Simulation summary

When InAlPSb [R3m, No. 160] is calculated with DFT-r2SCAN, the density of states within about 0.2 eV of the Fermi level is 0.031 states/eV per atom.
When Al3InP4 [P-43m] (+0.5% biaxial strain in the (001) plane) is calculated with B3LYP, the calculated smallest direct gap is 3.092 eV.
When Be<sub>10</sub>ZnCdO<sub>12</sub> [P1, No. 1] (+3% biaxial strain in the (010) plane) is calculated with HSE06@PBE, the calculated band gap is 4.70 eV.
We ran DFT-PBE on CsInHf<sub>2</sub>O<sub>6</sub> [P4/mmm, No. 123] (at 6 GPa) and found that its volume is 13.7 Å³/atom.
When ordered Sn<sub>0.5</sub>Si<sub>0.5</sub>O<sub>2</sub> [F-43m, No. 216] is calculated with rigid-ion Morse (force field), the volume is 22.5 Å³/atom.
When Mo<sub>3</sub>IrO<sub>8</sub> [R-3, No. 148] (-2.4% biaxial strain in the (0001) plane) is calculated with DFT-PBE, the volume is 10.0 Å³/atom.
When ordered Sn<sub>0.5</sub>Ge<sub>0.5</sub> [F-43m, No. 216] (at 6 GPa) is calculated with DFT (LDA), the density of states at the Fermi level is 0.006 states/eV per atom.
When Ga<sub>2</sub>AlAs<sub>3</sub> [I-4m2, No. 119] is calculated with DFT-PBEsol, the calculated band gap is 0.81 eV.
When a 2D form of MgGeSe<sub>3</sub> (on the lattice of CdGeSe3) is calculated with DFT (LDA), the density of states within about 0.2 eV of the Fermi level is 0.433 states/eV per atom.
When LaAlSi [I4<sub>1</sub>md, No. 109] is calculated with revTPSS, the volume is 22.4 Å³/atom.
We ran MACE-MPA-0 (machine-learned potential) on HfGeSi<sub>2</sub>O<sub>8</sub> [P3m1, No. 156] and found that its lowest optical phonon at the zone centre (negative if imaginary) is -197.9 cm⁻¹.
We ran DFT-PBE on Ba<sub>2</sub>ZrFeO<sub>6</sub> [Fm-3m, No. 225] (at 6 GPa) (remark: doubtful) and found that its net moment is 0.20 μB/atom.
Measurements on unstrained Al2O3 (C2/m) find a volume of 9.37 Å³/atom (diffraction). We ran DFT-PBEsol on theta-aluminum oxide [C2/m, No. 12] (+1% uniaxial strain along [010]) and found that its volume is 9.5 Å³/atom.
We ran r2SCAN+D3(BJ) on VHfZrNbO₈ [I4̄, no. 82] (at a pressure of 1.5 GPa) and found that its volume is 10.6 Å³/atom.
When ordered WS<sub>1.25</sub>Te<sub>0.75</sub> [Pm, No. 6] is calculated with SevenNet-0+D3(BJ) (machine-learned potential) (remark: without LO-TO splitting), the top optical phonon is 400 cm-1.
When Tl3AsSe3 [R3m] (+2% biaxial strain in the (10-10) plane, other dimensions held) is calculated with DFT-PBE (remark: without LO-TO splitting), the top optical phonon is 230 cm-1.